Calculated properties

MS-B86bl predicts that Sr2Pd4As3Pb (P-4m2) (ε_biax = -1.5% in the (110) plane) has an atomic volume of 20.9 Å³ per atom.

SCAN gives Co4CuAg (P4/mmm) (remark: doubtful: it includes the strain energy of another functional's geometry) a formation energy of 0.18 eV per atom.

r2SCAN+D3(BJ) predicts that C5H5NO3S (P21/c) (at 1.5 GPa) has an atomic volume of 8.9 Å³ per atom. As measured, C5H5NO3S (P21/c) at ambient pressure has a volume of 10.26 Å³/atom (298 K, diffraction).

vdW-DF-cx predicts that Mg5Lu (P4/mmm) has an electronic density of states near the Fermi level (within about 0.2 eV) of 0.484 states/eV per atom.

r2SCAN predicts that NiRh2S4 (Fd-3m) has an electronic density of states near the Fermi level (within about 0.4 eV) of 0.608 states/eV per atom.

EAM (force field) gives Ni7Pt2 (P-31m) a bulk modulus B of 194 GPa.

HSE12s predicts that Mn2Ge (P63/mmc) (no spin) has an electronic density of states near the Fermi level (within about 0.4 eV) of 0.729 states/eV per atom.

HSE06 predicts that Ca2TaTiO6 (R3) has an electronic density of states near the Fermi level (within about 0.2 eV) of 0.218 states/eV per atom.

r2SCAN predicts that wurtzite HgTe (P63mc) has an elastic stiffness coefficient c44 of 11.06 GPa, a Poisson's ratio (Voigt–Reuss–Hill average) of 0.349, a longitudinal sound speed in the polycrystalline material of 2.738 km s⁻¹, a transverse acoustic velocity vT in polycrystalline form of 1.320 km s⁻¹ and a ΘD (elastic) of 134.2 K. In the lab, HgTe (F-43m) shows a Poisson's ratio of 0.35 (290 K, Hill average from single-crystal stiffnesses) and a longitudinal speed of sound of 2.76 km/s (298 K). In the lab, HgTe (cubic, F-43m) shows a Debye temperature of 143 K.

SCAN predicts that AgCu7 (P-6m2) has an electronic density of states near the Fermi level (within about 0.2 eV) of 0.301 states/eV per atom.

MACE-MPA-0 (machine-learned potential) gives MnFe2Pd2Ni7 (Pmm2) (remark: without LO-TO splitting) a maximum zone-center phonon frequency (no LO-TO splitting) of 251 1/cm.

PBEsol gives LaAuO3 (Pm-3m) an electronic density of states near the Fermi level (within about 0.2 eV) of 0.152 states/eV per atom.